crystal & space group & case & observed & theory & remark & result \\
\hline
In2Ga2S3Se & Cm & sheet, 1 layer & - & LDA & doubtful & ionization potential 6.42 eV \\
Sr$_3$Mg$_3$In$_8$ & No. 71 & - & - & optB88-vdW & - & density of states within about 0.4 eV of the Fermi level 0.358 states/eV per atom \\
TiTe$_2$ & No. 166 & 2D slab, 4 layers & bulk TiTe2 (P-3m1): band gap 0 eV (metallic, no gap) & HSE06+D3(BJ) & - & calculated band gap 0.00 eV \\
ordered Ga$_{0.625}$Al$_{0.375}$As$_{0.75}$Sb$_{0.25}$ & No. 6 & neutral As vacancy ($\mathrm{V_{As}}$) (site 6 of 6), 32-atom cell, from the pure elements & - & LDA & doubtful: it includes the strain energy of another functional's geometry & formation energy 3.41 eV \\